Computed values

cubic SrHfO₃ (Pm3̄m), at 12 GPa; SevenNet-l3i5 (machine-learned potential); polycrystalline longitudinal sound velocity 6.785 km/s; transverse sound velocity vt of the polycrystalline aggregate 3.744 km/s; Debye temperature from elastic constants 523.9 K [experimental value: SrHfO3 (orthorhombic perovskite, Pnma) at ambient pressure: longitudinal speed of sound 6118 m/s, or 6.118 km/s (ceramic, 298 K, 91% dense, ultrasonic pulse-echo), transverse speed of sound 3531 m/s (ceramic, 298 K, 91% dense, ultrasonic pulse-echo), Debye temperature 490 K (ceramic, from elastic constants, 91% dense, ultrasonic pulse-echo)]
bcc Mo; CHGNet 0.3.0 (machine-learned potential); polycrystalline longitudinal sound velocity 5.962 km/s; transverse sound velocity vt of the polycrystalline aggregate 2.193 km/s; Debye temperature from elastic constants 294.7 K [experimental value: longitudinal speed of sound 6300 m/s (typical value), transverse speed of sound 3350 m/s (bcc), Debye temperature 380 K (bcc, mean value)]
CsKMnF₆ (F4̄3m); MACE-MPA-0 (machine-learned potential); polycrystalline longitudinal sound velocity 3.835 km/s; transverse sound velocity vt of the polycrystalline aggregate 2.052 km/s; Debye temperature from elastic constants 256.2 K
half-Heusler ScNiBi (F-43m); PBEsol+U; polycrystalline longitudinal sound velocity 4.454 km/s; transverse sound velocity vt of the polycrystalline aggregate 2.536 km/s; Debye temperature from elastic constants 314.0 K
B2 VRu; PET-OMat-S (machine-learned potential); polycrystalline longitudinal sound velocity 5.850 km/s; transverse sound velocity vt of the polycrystalline aggregate 2.716 km/s; Debye temperature from elastic constants 381.7 K
Mn₆FeNi (Pm3̄); PET-OMat-S (machine-learned potential); polycrystalline longitudinal sound velocity 5.390 km/s; transverse sound velocity vt of the polycrystalline aggregate 3.314 km/s; Debye temperature from elastic constants 491.8 K
NiPdSi (F4̄3m), keeping the PtPdSi lattice; PET-OMat-S (machine-learned potential); polycrystalline longitudinal sound velocity 4.245 km/s; transverse sound velocity vt of the polycrystalline aggregate 1.849 km/s; Debye temperature from elastic constants 248.3 K
Cu (Fm3̄m); LDA (remark: doubtful); polycrystalline longitudinal sound velocity 5.429 km/s; transverse sound velocity vt of the polycrystalline aggregate 2.595 km/s; Debye temperature from elastic constants 392.2 K [experimental value: longitudinal speed of sound 4.66 km/s (ultrasonic), transverse speed of sound 2.27 km/s (approximate), Debye temperature 342 K (fcc, 0 K, calorimetric)]
Nb₆PtAl (Pm3̄); PET-OMAD-S (machine-learned potential); polycrystalline longitudinal sound velocity 5.090 km/s; transverse sound velocity vt of the polycrystalline aggregate 2.580 km/s; Debye temperature from elastic constants 335.3 K
Sc₃SnN (Pm3̄m); PET-OMat-S (machine-learned potential); polycrystalline longitudinal sound velocity 6.203 km/s; transverse sound velocity vt of the polycrystalline aggregate 3.657 km/s; Debye temperature from elastic constants 462.1 K
CaB₆ (Pm3̄m); PET-OMAD-S (machine-learned potential); polycrystalline longitudinal sound velocity 9.841 km/s; transverse sound velocity vt of the polycrystalline aggregate 5.447 km/s; Debye temperature from elastic constants 837.1 K [experimental value: Debye temperature 1085 K]
PtAg₃ (Pm3̄m); EAM (force field); polycrystalline longitudinal sound velocity 3.849 km/s; transverse sound velocity vt of the polycrystalline aggregate 1.809 km/s; Debye temperature from elastic constants 240.9 K
SnGe (P63/mmc); rev-vdW-DF2 (remark: doubtful: it relaxed to a cell whose proportions differ from the given one's by over 8%); polycrystalline longitudinal sound velocity 3.318 km/s; transverse sound velocity vt of the polycrystalline aggregate 1.515 km/s; Debye temperature from elastic constants 172.5 K
Mg₇Hf (Fm3̄m); MACE-MPA-0 (machine-learned potential); polycrystalline longitudinal sound velocity 4.676 km/s; transverse sound velocity vt of the polycrystalline aggregate 2.521 km/s; Debye temperature from elastic constants 296.1 K
ReGe₂ (I4/mmm); PBE; polycrystalline longitudinal sound velocity 4.839 km/s; transverse sound velocity vt of the polycrystalline aggregate 2.684 km/s; Debye temperature from elastic constants 358.1 K
WO₃ (Pm3̄m); PET-MAD-S 1.6 (machine-learned potential); polycrystalline longitudinal sound velocity 7.337 km/s; transverse sound velocity vt of the polycrystalline aggregate 4.099 km/s; Debye temperature from elastic constants 568.2 K [experimental value: WO3 (phase not stated): Debye temperature 380 K (1 to 55 K, calorimetric, heat capacity)]
CaSi₂ (P4₁32); PET-OMAD-S (machine-learned potential); polycrystalline longitudinal sound velocity 5.715 km/s; transverse sound velocity vt of the polycrystalline aggregate 2.303 km/s; Debye temperature from elastic constants 281.1 K
BN (F4̄3m); r2SCAN+rVV10; polycrystalline longitudinal sound velocity 16.32 km/s; transverse sound velocity vt of the polycrystalline aggregate 10.74 km/s; Debye temperature from elastic constants 1939 K [experimental value: longitudinal speed of sound 16000 m/s (zinc blende, orientational average, inelastic X-ray scattering), transverse speed of sound 10780 m/s, or 10.78 km/s (zincblende, orientational average, from measured elastic moduli), Debye temperature 1700 K (zincblende)]
B20 CoSi (P213); PBEsol; polycrystalline longitudinal sound velocity 7.767 km/s; transverse sound velocity vt of the polycrystalline aggregate 4.328 km/s; Debye temperature from elastic constants 654.2 K [experimental value: Debye temperature 625 K (single crystal, from elastic constants, from measured low-temperature elastic constants)]
ordered Mg₀.₇₅Cd₀.₂₅ (Pm3̄m); CHGNet 0.3.0 (machine-learned potential); polycrystalline longitudinal sound velocity 3.590 km/s; transverse sound velocity vt of the polycrystalline aggregate 1.442 km/s; Debye temperature from elastic constants 173.5 K [experimental value: Mg0.75Cd0.25 (P63/mmc): Debye temperature 290 K (calorimetric, low-temperature limit)]
Fe (Fm3̄m); PET-OMat-S (machine-learned potential); polycrystalline longitudinal sound velocity 5.184 km/s; transverse sound velocity vt of the polycrystalline aggregate 3.334 km/s; Debye temperature from elastic constants 500.5 K [experimental value: Fe (Im-3m): longitudinal speed of sound 5900 m/s (298 K), transverse speed of sound 3240 m/s (293 K), Debye temperature 467 K (bulk Fe, approximate value)]
pyrite-type SiAs2 (Pa-3); PET-OMAD-S (machine-learned potential); polycrystalline longitudinal sound velocity 5.384 km/s; transverse sound velocity vt of the polycrystalline aggregate 3.132 km/s; Debye temperature from elastic constants 392.8 K
PtFe (Pm3̄m); EAM (force field) (remark: not the ground state); polycrystalline longitudinal sound velocity 4.446 km/s; transverse sound velocity vt of the polycrystalline aggregate 1.984 km/s; Debye temperature from elastic constants 288.6 K [experimental value: PtFe (L1_0, P4/mmm): Debye temperature 340 K (correlated Debye model)]
B2 W₀.₅Mo₀.₅ (Pm3̄m); PET-MAD-S 1.6 (machine-learned potential); polycrystalline longitudinal sound velocity 4.875 km/s; transverse sound velocity vt of the polycrystalline aggregate 2.569 km/s; Debye temperature from elastic constants 340.1 K
ScNiAs (F4̄3m); MACE-MPA-0 (machine-learned potential); polycrystalline longitudinal sound velocity 6.123 km/s; transverse sound velocity vt of the polycrystalline aggregate 3.365 km/s; Debye temperature from elastic constants 439.2 K
MoCo2 (Fd-3m); PET-OMat-S (machine-learned potential); polycrystalline longitudinal sound velocity 6.089 km/s; transverse sound velocity vt of the polycrystalline aggregate 3.558 km/s; Debye temperature from elastic constants 513.5 K
TiC (Fm-3m), on the lattice of TiN; PET-OMAD-S (machine-learned potential); polycrystalline longitudinal sound velocity 9.514 km/s; transverse sound velocity vt of the polycrystalline aggregate 5.626 km/s; Debye temperature from elastic constants 883.0 K [experimental value: unstrained TiC (Fm-3m): longitudinal speed of sound 10.09 km/s (ceramic, 96% dense, pulse-echo ultrasonic), transverse speed of sound 6.1 km/s (ceramic, 96% dense, pulse-echo ultrasonic), Debye temperature 845 K (calorimetric, per gram-atom of alloy, low-temperature heat capacity)]
Ga₂BP₃ (Cc); LDA; polycrystalline longitudinal sound velocity 7.202 km/s; transverse sound velocity vt of the polycrystalline aggregate 4.319 km/s; Debye temperature from elastic constants 560.2 K
fluorite-type LaH₂; PET-OMat-S (machine-learned potential); polycrystalline longitudinal sound velocity 4.466 km/s; transverse sound velocity vt of the polycrystalline aggregate 2.460 km/s; Debye temperature from elastic constants 330.6 K [experimental value: Debye temperature 243 K]
zinc-blende CdS (F4̄3m); PET-OMAD-S (machine-learned potential); polycrystalline longitudinal sound velocity 4.109 km/s; transverse sound velocity vt of the polycrystalline aggregate 1.837 km/s; Debye temperature from elastic constants 211.8 K [experimental value: CdS (P63mc): longitudinal speed of sound 4.5 km/s (single crystal, 300 K, piezoelectrically active mode), transverse speed of sound 1.8 km/s (300 K); CdS (hexagonal, P63mc): Debye temperature 215 K]
ScPd3 (Pm-3m), on the lattice of ScAl3; PET-OMat-S (machine-learned potential); polycrystalline longitudinal sound velocity 4.110 km/s; transverse sound velocity vt of the polycrystalline aggregate 2.106 km/s; Debye temperature from elastic constants 271.6 K
fcc Ti; EAM (force field); polycrystalline longitudinal sound velocity 6.132 km/s; transverse sound velocity vt of the polycrystalline aggregate 3.233 km/s; Debye temperature from elastic constants 411.8 K [experimental value: Ti (P63/mmc): longitudinal speed of sound 6.16 km/s, transverse speed of sound 3.12 km/s; Ti (phase not stated): Debye temperature 420 K (low temperature limit)]